Relaxed structures from a DFT study of Ge on Se's site in As2Se3 (P21/c)

They can include metastable forms and reference structures, such as a clean host or a free molecule. Learned potentials proposed many of the starting structures, and made any amorphous part.

A periodic cell (As48GeSe71, charge +4), relaxed in r2SCAN+rVV10:
120
Lattice="0.1042 9.9959 12.0943 -0.1042 9.9959 -12.0943 -12.9675 9.9959 -0.0064" pbc="T T T"
Se -12.798 18.906 -10.754
Se -2.472 12.04 -10.682
Se -6.484 15.908 -10.272
As -10.895 18.009 -9.281
As -3.857 13.017 -8.959
Ge -0.914 9.286 -8.439
Se -4.486 10.923 -7.939
Se -12.685 17.175 -7.584
Se -8.455 17.001 -7.531
Se -2.027 13.663 -7.44
Se -6.616 13.863 -7.283
As -6.019 11.801 -6.25
As -10.392 21.706 -6.301
As -2.719 8.193 -5.867
As -7.077 18.271 -5.91
As -2.26 12.036 -5.776
As -11.3 18.337 -5.798
Se -10.765 16.185 -4.906
Se -6.449 16.212 -4.856
Se -2.096 16.175 -4.857
Se -2.045 6.149 -4.849
Se -4.517 13.07 -4.671
Se -9.034 22.893 -4.66
Se -8.932 13.038 -4.604
Se -0.529 13.031 -4.476
Se -4.16 9.106 -4.162
Se -12.928 19.103 -4.177
Se -8.619 19.066 -4.186
Se -4.26 19.089 -4.187
As -4.81 6.98 -3.182
As -0.486 6.961 -3.174
As -9.173 16.919 -3.228
As -0.487 16.929 -3.205
As -4.852 16.977 -3.204
As -10.301 11.991 -2.882
As -10.398 21.928 -2.872
As -6.024 21.935 -2.875
As -6.006 11.985 -2.833
As -1.764 11.93 -2.648
Se -2.281 4.045 -1.911
Se -10.921 14.101 -1.887
Se -6.535 14.137 -1.87
Se -10.957 24.065 -1.905
Se -2.334 14.079 -1.744
Se -6.226 7.999 -1.486
Se -10.556 17.972 -1.483
Se -1.894 7.96 -1.444
Se -6.246 17.995 -1.448
Se -1.862 17.968 -1.43
Se -8.649 11.232 -1.256
Se -0.11 1.164 -1.191
Se -4.438 21.15 -1.207
Se -8.79 21.189 -1.22
Se -4.509 11.185 -1.149
Se -0.107 11.183 -1.093
As -12.535 13.276 -0.261
As -3.812 3.227 -0.196
As -8.072 13.28 -0.159
As -8.119 23.246 -0.181
As -12.404 23.254 -0.115
As -3.862 13.239 -0.047
As -9.07 26.724 0.048
As -4.83 6.767 0.128
As -9.088 16.824 0.053
As -4.851 16.752 0.119
As -0.544 6.711 0.17
As -0.432 16.829 0.151
Se -8.552 8.804 1.18
Se -4.221 8.821 1.191
Se -12.817 18.745 1.195
Se -8.577 18.841 1.187
Se -4.073 18.812 1.166
Se -6.723 22.029 1.429
Se -6.713 12.04 1.459
Se -2.431 12 1.496
Se -11.123 12.235 1.516
Se -10.989 22.021 1.458
Se -1.863 15.826 1.838
Se -10.554 25.858 1.819
Se -2.121 5.919 1.857
Se -6.332 15.97 1.876
Se -10.447 15.926 2.024
As -6.908 8.019 2.849
As -12.081 13.947 2.838
As -6.958 18.092 2.849
As -2.654 8.042 2.873
As -2.764 17.778 2.854
As -11.299 18.043 2.923
As -3.823 13.001 3.23
As -8.107 13.052 3.186
As -12.44 22.988 3.168
As -8.112 23.055 3.164
Se -8.743 10.91 4.12
Se -4.418 10.882 4.201
Se -0.039 10.879 4.176
Se -8.647 20.946 4.204
Se -4.05 7.022 4.6
Se -12.704 17.018 4.617
Se -8.307 17.09 4.599
Se -4.099 16.952 4.666
Se -10.878 23.816 4.821
Se -6.583 13.788 4.894
Se -2.228 13.776 4.874
Se -10.926 13.879 4.913
As -5.912 11.724 5.923
As -1.559 11.719 5.893
As -10.211 21.786 5.897
As -2.643 8.246 6.189
As -11.284 18.269 6.198
As -6.922 18.333 6.189
Se -10.593 16.215 7.217
Se -6.236 16.253 7.18
Se -0.168 12.946 7.499
Se -4.508 12.953 7.504
Se -12.787 19.069 7.93
Se -8.458 19.13 7.895
As -9.016 16.991 8.861
As -1.582 11.918 9.201
Se -6.491 14.066 10.192
Se -10.417 17.971 10.609

A periodic cell (As48GeSe71, charge +3, atomic moments summing to 0.5 μB), relaxed in r2SCAN+rVV10:
120
Lattice="0.1042 9.9959 12.0943 -0.1042 9.9959 -12.0943 -12.9675 9.9959 -0.0064" pbc="T T T"
Se -12.828 18.891 -10.764
Se -2.452 11.998 -10.668
Se -6.501 15.909 -10.266
As -10.913 18.024 -9.289
As -3.838 13.009 -8.956
Ge -0.943 9.278 -8.442
Se -4.458 10.918 -7.916
Se -12.677 17.188 -7.575
Se -8.479 17.009 -7.525
Se -2.084 13.747 -7.388
Se -6.593 13.845 -7.274
As -5.992 11.793 -6.225
As -10.32 21.736 -6.157
As -2.754 8.179 -5.88
As -7.104 18.276 -5.893
As -2.269 12.073 -5.763
As -11.308 18.353 -5.777
Se -10.774 16.208 -4.871
Se -2.109 16.16 -4.85
Se -2.068 6.153 -4.842
Se -6.481 16.215 -4.847
Se -4.504 13.071 -4.657
Se -8.904 13.039 -4.621
Se -8.947 22.996 -4.588
Se -0.529 13.046 -4.455
Se -4.215 9.098 -4.192
Se -12.967 19.119 -4.186
Se -8.642 19.092 -4.171
Se -4.266 19.089 -4.194
As -4.827 6.973 -3.189
As -0.521 6.986 -3.16
As -0.499 16.91 -3.205
As -9.206 16.964 -3.166
As -4.874 16.983 -3.204
As -10.26 11.988 -2.896
As -5.993 21.934 -2.854
As -6.04 11.985 -2.805
As -10.333 21.983 -2.847
As -1.75 11.932 -2.634
Se -2.242 4.056 -1.871
Se -10.858 14.084 -1.873
Se -10.933 24.098 -1.857
Se -6.514 14.146 -1.842
Se -2.348 14.066 -1.716
Se -6.249 7.97 -1.486
Se -1.937 7.983 -1.443
Se -10.614 17.974 -1.448
Se -6.259 17.998 -1.45
Se -1.871 17.957 -1.432
Se -8.563 11.222 -1.305
Se -0.056 1.189 -1.198
Se -4.408 21.143 -1.189
Se -8.769 21.195 -1.183
Se -4.533 11.165 -1.136
Se -0.078 11.184 -1.098
As -3.777 3.219 -0.179
As -12.388 13.244 -0.162
As -8.066 13.267 -0.139
As -12.394 23.248 -0.097
As -8.083 23.244 -0.147
As -3.876 13.209 -0.025
As -9.087 26.721 0.04
As -4.835 6.757 0.134
As -9.225 16.729 0.149
As -4.881 16.734 0.106
As -0.548 6.73 0.158
As -0.463 16.807 0.16
Se -8.568 8.806 1.168
Se -4.218 8.803 1.202
Se -12.881 18.771 1.203
Se -8.567 18.792 1.174
Se -4.108 18.782 1.172
Se -10.865 12.05 1.36
Se -6.729 12.015 1.488
Se -2.433 11.97 1.51
Se -10.984 22.012 1.473
Se -6.694 22.007 1.451
Se -1.901 15.784 1.825
Se -10.574 25.868 1.817
Se -2.098 5.883 1.856
Se -10.725 15.869 1.858
Se -6.348 15.927 1.861
As -2.789 17.741 2.848
As -6.999 18.042 2.838
As -6.93 8.023 2.85
As -2.647 7.998 2.881
As -11.305 17.986 2.86
As -12.348 12.372 3.23
As -8.127 13.035 3.224
As -3.82 12.971 3.25
As -12.431 22.986 3.183
As -8.087 23.035 3.174
Se -8.696 10.901 4.22
Se -4.402 10.858 4.24
Se -0.016 10.879 4.203
Se -8.643 20.931 4.211
Se -4.064 7.004 4.611
Se -12.72 16.991 4.579
Se -8.357 17.008 4.571
Se -4.125 16.919 4.661
Se -11.066 13.662 4.774
Se -10.867 23.814 4.835
Se -6.559 13.784 4.901
Se -2.223 13.764 4.885
As -5.903 11.727 5.949
As -1.537 11.717 5.92
As -10.198 21.778 5.901
As -2.647 8.228 6.19
As -11.309 18.215 6.151
As -6.974 18.26 6.155
Se -10.644 16.142 7.162
Se -6.253 16.212 7.187
Se -4.486 12.956 7.525
Se -0.14 12.96 7.508
Se -12.784 19.035 7.909
Se -8.502 19.056 7.868
As -9.068 16.914 8.824
As -1.539 11.934 9.226
Se -6.446 14.062 10.232
Se -10.434 17.943 10.582

A periodic cell (As24GeSe35, charge +4), relaxed in r2SCAN+rVV10:
60
Lattice="0 9.9959 0 0.1042 0 12.0943 12.9675 0 0.0064" pbc="T T T"
As 3.76 6.823 0.133
As 8.071 6.775 0.13
As 12.51 6.955 0.179
Se 8.815 8.809 1.211
Se 4.328 8.906 1.212
Se 10.601 2.069 1.278
Se 0.088 9.036 1.424
Se 6.319 2.101 1.541
Se 1.781 2.793 1.497
Se 11.023 5.82 1.74
Se 6.522 5.993 1.843
Se 2.251 6.064 1.913
As 10.114 7.693 2.869
As 5.947 8.098 2.873
As 2.033 8.227 2.859
As 9.378 3.048 3.092
As 4.885 3.073 3.283
As 0.573 2.204 3.482
Ge 11.969 9.223 3.798
Se 8.701 0.945 4.016
Se 4.364 0.921 4.265
Se 11.495 3.608 4.347
Se 0.359 7.193 4.534
Se 4.562 7.053 4.59
Se 8.821 6.811 4.675
Se 1.927 3.595 4.885
Se 6.487 3.809 4.901
As 7.314 1.762 5.849
As 2.839 1.675 5.998
As 10.994 1.964 6.144
As 10.305 8.08 6.205
As 5.996 8.255 6.204
As 1.716 8.354 6.313
Se 9.009 3.071 7.07
Se 2.281 6.209 7.208
Se 11.038 6.075 7.263
Se 6.662 6.195 7.251
Se 4.135 3.058 7.522
Se 12.655 2.9 7.613
Se 0.086 9.073 7.94
Se 4.466 9.077 7.92
Se 8.896 9.065 7.886
As 12.582 6.924 8.941
As 3.847 6.956 8.913
As 8.233 6.973 8.913
As 11.306 1.817 9.34
As 2.796 2.045 9.266
As 6.775 1.94 9.397
Se 10.664 4.004 10.144
Se 2.201 4.138 10.256
Se 6.516 4.19 10.269
Se 2.469 8.041 10.618
Se 6.814 7.997 10.609
Se 11.149 7.998 10.65
Se 4.697 1.266 10.742
Se 8.445 1.143 10.932
Se 12.986 1.244 10.968
As 0.379 3.444 11.781
As 9.15 3.262 11.865
As 5.069 3.336 12.048

A periodic cell (As24GeSe35, charge +4), relaxed in HSE06:
60
Lattice="0 9.9959 0 0.1042 0 12.0943 12.9675 0 0.0064" pbc="T T T"
As 3.946 6.846 0.053
As 8.088 6.8 0.165
As 12.476 6.799 0.228
Se 8.842 8.843 1.207
Se 4.335 8.884 1.21
Se 6.274 2.149 1.428
Se 10.547 2.08 1.437
Se 0.22 8.846 1.413
Se 1.892 2.271 1.513
Se 10.976 5.856 1.863
Se 6.552 6.053 1.879
Se 2.568 5.926 1.968
As 0.904 3.896 2.855
As 10.13 7.804 2.901
As 2.057 8.052 2.918
As 5.973 8.155 2.872
As 4.888 3.121 3.169
As 9.233 3.054 3.188
Ge 12.075 9.289 3.711
Se 4.33 0.997 4.146
Se 8.554 0.975 4.151
Se 4.626 7.133 4.609
Se 0.361 7.204 4.574
Se 11.116 3.556 4.663
Se 8.823 6.981 4.706
Se 6.429 3.877 4.849
Se 2.08 3.889 4.882
As 2.727 1.739 5.775
As 7.064 1.819 5.855
As 5.992 8.352 6.236
As 10.772 1.945 6.32
As 10.339 8.13 6.261
As 1.737 8.345 6.371
Se 2.303 6.207 7.232
Se 6.685 6.283 7.21
Se 11.004 6.083 7.278
Se 4.021 2.911 7.434
Se 8.582 3.027 7.419
Se 12.531 2.882 7.613
Se 4.432 9.06 7.943
Se 8.919 9.065 7.948
Se 0.096 9.03 7.975
As 3.896 6.92 8.884
As 12.577 6.877 8.933
As 8.232 6.968 8.921
As 2.74 1.894 9.224
As 7.093 1.947 9.236
As 11.322 1.797 9.427
Se 2.105 4.011 10.152
Se 6.585 4.099 10.162
Se 10.767 3.96 10.266
Se 2.541 7.944 10.629
Se 6.845 8.002 10.633
Se 11.203 7.902 10.697
Se 4.462 1.244 10.796
Se 8.563 1.169 10.943
Se 12.979 1.115 11.014
As 0.556 3.262 11.839
As 5.028 3.303 11.859
As 9.204 3.242 11.957

A periodic cell (As24GeSe35, charge +3, net moment 1 μB), relaxed in HSE06:
60
Lattice="0 9.9959 0 0.1042 0 12.0943 12.9675 0 0.0064" pbc="T T T"
As 3.802 6.749 0.113
As 8.063 6.779 0.139
As 12.467 6.853 0.211
Se 4.328 8.84 1.156
Se 8.793 8.821 1.191
Se 2.155 2.184 1.333
Se 0.179 8.926 1.364
Se 6.283 2.122 1.453
Se 10.599 2.068 1.454
Se 10.985 5.861 1.839
Se 2.313 5.942 1.872
Se 6.535 6.021 1.855
As 2.047 8.09 2.825
As 5.924 8.121 2.841
As 10.122 7.809 2.872
As 0.68 2.307 3.198
As 4.907 3.123 3.19
As 9.229 3.053 3.167
Ge 12.053 9.356 3.67
Se 4.377 1.003 4.2
Se 8.612 0.974 4.173
Se 0.344 7.274 4.524
Se 4.562 7.097 4.569
Se 1.894 3.638 4.745
Se 10.992 3.723 4.72
Se 8.816 6.996 4.684
Se 6.498 3.873 4.84
As 2.833 1.771 5.902
As 7.097 1.817 5.862
As 10.312 8.171 6.238
As 5.932 8.315 6.202
As 10.801 2.042 6.313
As 1.729 8.36 6.324
Se 2.238 6.198 7.174
Se 6.654 6.268 7.197
Se 10.995 6.144 7.278
Se 8.587 3.034 7.447
Se 4.16 3.048 7.458
Se 12.549 2.997 7.599
Se 4.394 9.026 7.926
Se 0.103 9.069 7.945
Se 8.858 9.081 7.914
As 3.824 6.887 8.862
As 12.566 6.937 8.934
As 8.206 6.977 8.896
As 2.857 2.012 9.213
As 7.133 1.951 9.249
As 11.379 1.873 9.419
Se 2.221 4.105 10.191
Se 6.661 4.103 10.193
Se 10.778 4.009 10.297
Se 2.483 7.912 10.609
Se 6.816 7.978 10.613
Se 11.177 7.959 10.68
Se 4.522 1.269 10.797
Se 8.621 1.171 10.946
Se 0.109 1.224 10.951
As 0.713 3.308 11.912
As 5.08 3.319 11.88
As 9.238 3.237 11.979

A periodic cell (As24GeSe35, charge +4), relaxed in DD-RSH-CAM:
60
Lattice="0 9.9959 0 0.1042 0 12.0943 12.9675 0 0.0064" pbc="T T T"
As 3.947 6.848 0.055
As 8.088 6.801 0.166
As 12.476 6.802 0.229
Se 8.842 8.843 1.208
Se 4.335 8.885 1.212
Se 6.273 2.149 1.428
Se 10.546 2.077 1.435
Se 0.219 8.848 1.415
Se 1.891 2.272 1.513
Se 10.976 5.857 1.863
Se 6.552 6.054 1.878
Se 2.567 5.927 1.968
As 0.902 3.897 2.856
As 10.128 7.804 2.9
As 2.056 8.054 2.918
As 5.972 8.156 2.873
As 4.888 3.122 3.169
As 9.237 3.054 3.187
Ge 12.074 9.295 3.717
Se 4.33 0.998 4.146
Se 8.556 0.978 4.152
Se 4.627 7.132 4.609
Se 0.362 7.204 4.575
Se 11.119 3.558 4.661
Se 8.824 6.981 4.705
Se 6.428 3.88 4.848
Se 2.079 3.889 4.883
As 2.726 1.74 5.775
As 7.063 1.821 5.853
As 5.992 8.35 6.237
As 10.776 1.946 6.318
As 10.341 8.127 6.261
As 1.739 8.342 6.372
Se 2.304 6.205 7.235
Se 6.685 6.282 7.211
Se 11.005 6.08 7.279
Se 4.019 2.913 7.434
Se 8.581 3.025 7.419
Se 12.533 2.884 7.611
Se 4.433 9.058 7.944
Se 8.922 9.063 7.947
Se 0.097 9.027 7.975
As 3.895 6.919 8.886
As 12.577 6.876 8.934
As 8.232 6.967 8.921
As 2.74 1.893 9.223
As 7.091 1.947 9.236
As 11.324 1.797 9.424
Se 2.102 4.009 10.151
Se 6.584 4.097 10.163
Se 10.768 3.958 10.265
Se 2.542 7.945 10.63
Se 6.848 8.004 10.633
Se 11.204 7.904 10.697
Se 4.461 1.242 10.795
Se 8.564 1.167 10.941
Se 12.979 1.114 11.013
As 0.554 3.26 11.838
As 5.026 3.302 11.858
As 9.204 3.239 11.954

A periodic cell (As24GeSe35, charge +3, net moment 1 μB), relaxed in DD-RSH-CAM:
60
Lattice="0 9.9959 0 0.1042 0 12.0943 12.9675 0 0.0064" pbc="T T T"
As 3.801 6.75 0.115
As 8.063 6.781 0.139
As 12.466 6.854 0.211
Se 4.327 8.841 1.158
Se 8.793 8.821 1.193
Se 2.153 2.182 1.333
Se 0.178 8.926 1.365
Se 6.282 2.121 1.452
Se 10.6 2.065 1.453
Se 10.983 5.86 1.837
Se 2.312 5.943 1.873
Se 6.535 6.022 1.855
As 2.046 8.09 2.826
As 5.923 8.122 2.841
As 10.121 7.807 2.871
As 0.677 2.312 3.197
As 4.908 3.124 3.188
As 9.233 3.054 3.166
Ge 12.051 9.363 3.676
Se 4.377 1.005 4.2
Se 8.613 0.977 4.174
Se 0.344 7.276 4.526
Se 4.564 7.096 4.57
Se 1.891 3.639 4.747
Se 10.995 3.724 4.718
Se 8.816 6.995 4.683
Se 6.497 3.875 4.838
As 2.833 1.773 5.902
As 7.095 1.819 5.861
As 10.313 8.168 6.239
As 5.933 8.314 6.203
As 10.803 2.043 6.311
As 1.731 8.357 6.325
Se 2.238 6.196 7.176
Se 6.654 6.267 7.198
Se 10.995 6.142 7.279
Se 8.585 3.033 7.447
Se 4.16 3.05 7.458
Se 12.55 3 7.598
Se 4.394 9.024 7.926
Se 0.103 9.067 7.946
Se 8.86 9.079 7.914
As 3.823 6.885 8.864
As 12.565 6.936 8.935
As 8.205 6.977 8.896
As 2.857 2.012 9.212
As 7.133 1.95 9.25
As 11.382 1.873 9.415
Se 2.221 4.104 10.19
Se 6.662 4.101 10.195
Se 10.779 4.006 10.295
Se 2.484 7.913 10.61
Se 6.817 7.98 10.614
Se 11.178 7.96 10.68
Se 4.521 1.268 10.796
Se 0.109 1.223 10.949
Se 8.622 1.169 10.944
As 0.714 3.307 11.91
As 5.08 3.317 11.88
As 9.239 3.234 11.976
